DFT results

Task: estimate the vdW-DF-cx result for Cs$_2$ZrClBr$_5$ (No. 107).
Answer: cell volume per atom 33.8 Å³ per atom

Task: estimate the MACE-MPA-0+D3(BJ) (machine-learned potential) result for Bi$_3$Se$_3$O$_2$ (No. 139).
Answer: cell volume per atom 22.5 Å³ per atom

Q: What does rev-vdW-DF2 give for Ge$_5$Te$_6$ (No. 166)?
A: The cell volume per atom is 27.3 Å³ per atom.

Task: estimate the r2SCAN result for Li$_5$HF$_4$ (No. 166).
Answer: cell volume per atom 7.9 Å³ per atom

Q: What does MACE-MPA-0 (machine-learned potential) give for Ta$_2$CrMo (No. 123)?
A: The cell volume per atom is 16.1 Å³ per atom.

Q: What does r2SCAN+D3(BJ) give for C$_6$H$_{18}$Si$_2$S (No. 15)?
A: The cell volume per atom is 9.9 Å³ per atom.
Experimentally, it has a volume of 10.43 Å³/atom (100 K, diffraction).

Task: estimate the LDA result for BaAg$_2$GeSi (No. 107).
Answer: cell volume per atom 20.8 Å³ per atom

Q: What does BEEF-vdW give for La$_3$BiSe$_2$ (No. 164) (+1% equibiaxial strain in (0001))?
A: The cell volume per atom is 31.9 Å³ per atom.

Task: estimate the PBEsol result for Cs$_3$Ag$_2$I (No. 123) (-3% uniaxial strain parallel to [100]).
Answer: cell volume per atom 42.1 Å³ per atom

Q: What does PBEsol give for Sc$_3$Zn$_4$ (No. 139)?
A: The cell volume per atom is 17.5 Å³ per atom.

Q: What does GFN1-xTB (tight binding) give for WS2 (P-6m2) (+1.5% biaxial strain in the (0001) plane) (remark: doubtful: it relaxed to a cell whose proportions differ from the given one's by over 8%)?
A: The cell volume per atom is 17.9 Å³ per atom.
In the lab, unstrained WS2 (R3m) shows a volume of 17.74 Å³/atom (diffraction).

Q: What does MACE-MPA-0 (machine-learned potential) give for PuPt (No. 221)?
A: The cell volume per atom is 21.8 Å³ per atom.

Task: estimate the PBEsol result for H$_2$V$_2$O$_5$ (No. 12).
Answer: cell volume per atom 9.1 Å³ per atom

Q: What does SevenNet-0 (machine-learned potential) give for Rh (-2% equibiaxial strain in (110))?
A: The cell volume per atom is 14.0 Å³ per atom.
Experimentally, unstrained Rh (Fm-3m) has a volume of 13.75 Å³/atom (diffraction).

Q: What does LDA give for TaPd (P4/nmm) (+1% uniaxial strain along [100])?
A: The cell volume per atom is 15.7 Å³ per atom.

Q: What does PBEsol give for BeHgGeSe$_4$ (No. 82)?
A: The cell volume per atom is 23.6 Å³ per atom.